[GGA-PBEsol] In3Al3N5P (P3m1): density of states within about 0.4 eV of the Fermi level = 0.162 states/eV per atom
[rSCAN] Ruddlesden–Popper V2Sr3O7 (I4/mmm, #139), uniaxial ε_[001] = +2%, ε⊥ = 0: density of states within about 0.4 eV of the Fermi level = 0.313 states/eV per atom
[GGA-PBEsol] Pd5Pt5Ba2 (Cmmm, #65), biaxially strained by -0.75% in the (001) plane: density of states within about 0.4 eV of the Fermi level = 0.732 states/eV per atom, energy relative to the unstrained cell = 1.959 meV/atom, mean in-plane stress, positive in tension = -1.982 GPa
[GGA-PBEsol] CrReO4 (Immm, #71): density of states within about 0.4 eV of the Fermi level = 0.341 states/eV per atom, spin polarisation near the Fermi level = -10.33 %, largest spin moment on one atom = 2.718 μB [experimental value: CrReO4 (C2/m): ordered moment 1.91 μB (for Cr, 2 K, neutron powder diffraction)]